When rhombohedral InAl4PAs4 in R3m (uniaxial [0001] strain of +1.5%) is calculated with r²SCAN, the mean transverse strain is -0.298 %. We ran PBEsol on orthorhombic Mo2MnVPt4 in Cmmm (using the Ta2MnVPt4 cell parameters) and found that its lowest optical phonon at the zone centre (negative if imaginary) is 78.08 cm⁻¹. When orthorhombic Sr2IrRuFe2Si4 in C222 is calculated with PBEsol+DMFT, the computed band gap is 0.00 eV. We ran BLYP+D3 on POCl in P4/nmm and found that its volume is 15.7 Å³ per atom. When trigonal Ba3Mg2Cu2P4 in P-3m1 is calculated with WC, the lowest optical phonon at the zone centre (negative if imaginary) is 55.07 cm⁻¹. When monoclinic Sr2Hg4AlInSi2 in C2 is calculated with r2SCAN+SOC, the energy of formation is -0.34 eV per atom. When PtFe2 in Fm-3m is calculated with HSE06, the volume is 17.2 Å³ per atom. We ran PBEsol on ZnSnSb2 in P-4m2 and found that its lowest optical phonon at the zone centre (negative if imaginary) is 43.62 cm⁻¹, its mean lattice thermal conductivity at 300 K is 12.10 W/(m K), its lattice thermal conductivity across the c axis at 300 K is 12.30 W/(m K), its lattice thermal conductivity along the c axis at 300 K is 11.72 W/(m K) and its mean lattice thermal conductivity at 300 K with a single isotope of each element is 12.40 W/(m K). Measurements on ZnSnSb2 (I-42d) find a thermal conductivity of 4.1 W/(m K) (polycrystal, 85% dense, 295 K, less the electrons' part, laser flash). When Sc3As2S in Immm is calculated with PET-OMAD-S (machine-learned potential), the volume is 18.9 Å³ per atom. We ran HSEsol on PTe in I4/mmm (remark: without LO-TO splitting) and found that its top optical phonon is 408 cm⁻¹. We ran MACE-MPA-0 (machine-learned potential) on hexagonal WAlB4 in P6/mmm and found that its shear modulus (Hill average) is 103.8 GPa, its Young's modulus (Hill average) is 281.7 GPa, its elastic constant C11 is 611.4 GPa, its elastic constant C12 is 238.2 GPa, its elastic constant C13 is 187.4 GPa and its elastic constant C33 is 510.1 GPa. When trigonal TlSnGaF6 in P3 is calculated with rVV10, the computed band gap is 4.05 eV.